BaLaI4 (C2/c): theory against experiment

### Volume
| source | value | notes |
|---|---|---|
| r2SCAN+rVV10 | 40.86 Å³/atom | calculated |
| DFT-r2SCAN | 42.24 Å³/atom | calculated |
| expt. | 40.71 Å³/atom | diffraction |